Calculated properties

PBEsol gives the (10-10) surface of L11 NiCu (space group R-3m) (5.7 Å film) a specific surface energy of 2.38 J/m^2. As measured, Ir (Fm-3m) has a = 3.839 Å (293 K) and a density of 22.5 g/cm³ (fcc, 293 K). PBEsol gives iridium (Ir) a cell parameter a of 3.829 angstrom, a density ρ of 22.73 g/cm3, an avg. NN distance rNN of 2.708 angstrom and a shortest interatomic distance of 2.708 angstrom. PBEsol gives the (11-20) surface of ZnSnN2 (space group P-6m2) (3.6 Å film) a near-Fermi-level density of states (DOS, window half-width ≈ 0.2 eV) of 0.223 states/eV per atom. PBEsol predicts that TiSnO₄ (space group P2₁/c) (remark: doubtful: the cell and its end members may not have kept one structure) has a SnO₂–TiO₂ mixing energy (Pa3̄ endmembers as reference) of 5.807 meV atom⁻¹. MACE-MPA-0+D3(BJ) (machine-learned potential) predicts that a 2D form of monoclinic gallium telluride (2L) has a cleavage energy Ecl of 0.34 J/m^2. PBE predicts that the NiAl₂(112̄0) surface (space group P3̄m1) (4.2-Å-thick slab) has a work function Φ of 4.40 eV. MACE-MPA-0 (machine-learned potential) predicts that Tl₃Cl₂I (space group P6̄m2) has a Hill shear modulus of 4.30 GPa, a Young's modulus (Voigt–Reuss–Hill average) of 11.96 GPa, a C11 of 21.01 GPa, a C12 of 16.79 GPa, a C13 of 13.96 GPa and a C33 of 32.80 GPa. PBEsol predicts that the corundum vanadium sesquioxide(0001) surface (space group R3̄c) (4.7-Å-thick slab) has a specific surface energy of 1.88 J/m^2. r2SCAN gives a W atom occupying a Hf lattice site (W_Hf) (site 1 of 2) in Hf₃TiN₄ (space group Cmmm) (doped with 16.7% tungsten) a near-Fermi-level density of states (DOS, window half-width ≈ 0.4 eV) of 0.313 states/eV per atom. MACE-MPA-0 (machine-learned potential) predicts that a Cu atom occupying a Ni lattice site (Cu_Ni) in Co₃NiSi₄ (space group R3) (1 out of 4) has a substitution energy E_sub of 1.46 eV. LDA (VWN) gives Fe₃Ni₃O₈ (space group R3̄m) (remark: doubtful) a total magnetic moment per atom of 0.43 Bohr magnetons per atom. PW91 predicts that a (001)-oriented surface of nickel hydride (NiH) (space group Fm3̄m) (5.6-Å-thick slab) (remark: doubtful: it includes the strain energy of another functional's geometry) has a specific surface energy of 1.23 J/m^2. PET-OMat-S+D3(BJ) (machine-learned potential) gives Sb2Y3Al3N8 (space group Pm) a bulk modulus of 116 GPa. PBEsol gives ScNi₃ (space group Pm3̄m) a cell parameter a of 3.655 angstrom. Experiment gives LiGaO2 (Pna21) a volume of 10.75 Å³/atom (diffraction). PBEsol gives α-lithium gallate a mean atomic volume of 8.9 Å3/atom. PBEsol predicts that a Fe atom occupying a Co lattice site (Fe_Co) (site 1 of 2) in alpha-dicobalt silicide (1 out of 16) has a near-Fermi-level density of states (DOS, window half-width ≈ 0.4 eV) of 1.019 states/eV per atom, a spin polarization ratio near the Fermi energy of -2.06 %, a total spin moment ms of the cell of 1.913 μ_B and a maximum spin magnetic moment on a single atom of 0.230 μ_B.